Computed values

the Bethe-Salpeter equation (on r2SCAN's bands) predicts that orthorhombic Rb3Y(BO3)2 (space group #58) has a lowest singlet exciton binding energy from the Bethe–Salpeter equation of 0.740 eV, an energy difference ΔE between the first non-dark singlet state and the lowest singlet state of 516 meV and an exciton singlet–triplet splitting of 38.8 meV.
the Bethe-Salpeter equation (on r2SCAN's bands) predicts that scheelite-type CaMoO4 (space group I41/a) has a lowest singlet exciton binding energy from the Bethe–Salpeter equation of 1.602 eV, a first bright exciton energy above S_1 of 390 meV, an energy difference ΔE between the first non-dark singlet state and the lowest singlet state of 189 meV, a total oscillator strength of the lowest bright exciton of 0.28 per nm³, a first bright exciton's oscillator strength in its most strongly absorbed polarisation of 0.8 per nm³ and an exciton singlet–triplet splitting of 256.7 meV.
the Bethe-Salpeter equation (on r2SCAN's bands) predicts that monoclinic InBrF2 (space group #12) has a lowest singlet exciton binding energy from the Bethe–Salpeter equation of 0.916 eV, an exciton singlet–triplet splitting of 277.5 meV, a first bright exciton's oscillator strength in its most strongly absorbed polarisation of 1.06 per nm³, a total oscillator strength of the lowest bright exciton of 0.35 per nm³, an energy difference ΔE between the first non-dark singlet state and the lowest singlet state of 110 meV and a first bright exciton energy above S_1 of 110 meV.
the Bethe-Salpeter equation (on r2SCAN's bands) predicts that orthorhombic Ba2Ta2O7 (space group #63) has a lowest singlet exciton binding energy from the Bethe–Salpeter equation of 0.462 eV, an exciton singlet–triplet splitting of 27.6 meV, a first bright exciton's oscillator strength in its most strongly absorbed polarisation of 2.1 per nm³, a total oscillator strength of the lowest bright exciton of 0.69 per nm³, an energy difference ΔE between the first non-dark singlet state and the lowest singlet state of 231 meV and a first bright exciton energy above S_1 of 394 meV.
the Bethe-Salpeter equation (on r2SCAN's bands) gives SrGe(BO3)2 (space group R-3) a lowest singlet exciton binding energy from the Bethe–Salpeter equation of 1.232 eV, a first bright exciton energy above S_1 of 158 meV, an energy difference ΔE between the first non-dark singlet state and the lowest singlet state of 158 meV, a total oscillator strength of the lowest bright exciton of 2.40 per nm³, a first bright exciton's oscillator strength in its most strongly absorbed polarisation of 3.6 per nm³ and an exciton singlet–triplet splitting of 251.7 meV.
the Bethe-Salpeter equation (on r2SCAN's bands) predicts that orthorhombic RbF·H2O (space group #62) has a lowest singlet exciton binding energy from the Bethe–Salpeter equation of 1.695 eV, an exciton singlet–triplet splitting of 337.3 meV, a first bright exciton's oscillator strength in its most strongly absorbed polarisation of 2.9 per nm³, a total oscillator strength of the lowest bright exciton of 0.96 per nm³, an energy difference ΔE between the first non-dark singlet state and the lowest singlet state of 0.000 meV and a first bright exciton energy above S_1 of 0.000 meV.
the Bethe-Salpeter equation (on r2SCAN's bands) gives orthorhombic Nd2InNbO7 (space group #74) a lowest singlet exciton binding energy from the Bethe–Salpeter equation of 0.642 eV, an exciton singlet–triplet splitting of 81.1 meV, an energy difference ΔE between the first non-dark singlet state and the lowest singlet state of 66 meV and a first bright exciton energy above S_1 of 93 meV.
the Bethe-Salpeter equation (on r2SCAN's bands) predicts that cubic Li3NbS4 (space group #215) has a lowest singlet exciton binding energy from the Bethe–Salpeter equation of 1.968 eV, an exciton singlet–triplet splitting of 313.4 meV, a first bright exciton's oscillator strength in its most strongly absorbed polarisation of 0.6 per nm³, a total oscillator strength of the lowest bright exciton of 0.58 per nm³, an energy difference ΔE between the first non-dark singlet state and the lowest singlet state of 299 meV and a first bright exciton energy above S_1 of 299 meV.
the Bethe-Salpeter equation (on r2SCAN's bands) gives orthorhombic SrGa2Se2S2 (space group #66) a lowest singlet exciton binding energy from the Bethe–Salpeter equation of 0.228 eV and an energy difference ΔE between the first non-dark singlet state and the lowest singlet state of 228 meV.
the Bethe-Salpeter equation (on r2SCAN's bands) predicts that Sr2Al2O5 (space group Ima2) has a lowest singlet exciton binding energy from the Bethe–Salpeter equation of 0.440 eV, an energy difference ΔE between the first non-dark singlet state and the lowest singlet state of 419 meV and a first bright exciton energy above S_1 of 419 meV.
the Bethe-Salpeter equation (on r2SCAN's bands) predicts that PrLuO3 perovskite has a lowest singlet exciton binding energy from the Bethe–Salpeter equation of 0.904 eV, a first bright exciton's oscillator strength in its most strongly absorbed polarisation of 0.4 per nm³, a total oscillator strength of the lowest bright exciton of 0.146 per nm³, an energy difference ΔE between the first non-dark singlet state and the lowest singlet state of 0.000 meV and a first bright exciton energy above S_1 of 1 meV.
the Bethe-Salpeter equation (on r2SCAN's bands) gives alpha-CaAlF5 a lowest singlet exciton binding energy from the Bethe–Salpeter equation of 1.797 eV, an exciton singlet–triplet splitting of 232.0 meV, a first bright exciton's oscillator strength in its most strongly absorbed polarisation of 6.9 per nm³, a total oscillator strength of the lowest bright exciton of 2.31 per nm³, an energy difference ΔE between the first non-dark singlet state and the lowest singlet state of 291 meV and a first bright exciton energy above S_1 of 291 meV.
the Bethe-Salpeter equation (on r2SCAN's bands) gives monoclinic Ca4NdO(BO3)3 (space group #8) a lowest singlet exciton binding energy from the Bethe–Salpeter equation of 1.090 eV, an exciton singlet–triplet splitting of 64.3 meV, a first bright exciton's oscillator strength in its most strongly absorbed polarisation of 0.62 per nm³, a total oscillator strength of the lowest bright exciton of 0.21 per nm³, an energy difference ΔE between the first non-dark singlet state and the lowest singlet state of 159 meV and a first bright exciton energy above S_1 of 258 meV.
the Bethe-Salpeter equation (on r2SCAN's bands) gives β-Ga2O3 (space group C2/m) a lowest singlet exciton binding energy from the Bethe–Salpeter equation of 0.253 eV, a first bright exciton energy above S_1 of 0.000 meV and an energy difference ΔE between the first non-dark singlet state and the lowest singlet state of 0.000 meV. In the lab, Ga2O3 (C2/m) shows an exciton binding of 0.12 eV (by spectroscopic ellipsometry, on a single crystal).
the Bethe-Salpeter equation (on r2SCAN's bands) gives monoclinic CaGe4O9 (space group #5) a lowest singlet exciton binding energy from the Bethe–Salpeter equation of 0.490 eV, a first bright exciton's oscillator strength in its most strongly absorbed polarisation of 1.8 per nm³, a total oscillator strength of the lowest bright exciton of 0.60 per nm³, an energy difference ΔE between the first non-dark singlet state and the lowest singlet state of 0.000 meV and a first bright exciton energy above S_1 of 0.000 meV.
the Bethe-Salpeter equation (on r2SCAN's bands) predicts that monoclinic Sc2GeO5 (space group #15) (gap: G0W0) has a lowest singlet exciton binding energy from the Bethe–Salpeter equation of 1.160 eV, a first bright exciton energy above S_1 of 0.000 meV, an energy difference ΔE between the first non-dark singlet state and the lowest singlet state of 0.000 meV, a total oscillator strength of the lowest bright exciton of 0.49 per nm³, a first bright exciton's oscillator strength in its most strongly absorbed polarisation of 1.5 per nm³ and an exciton singlet–triplet splitting of 87.0 meV.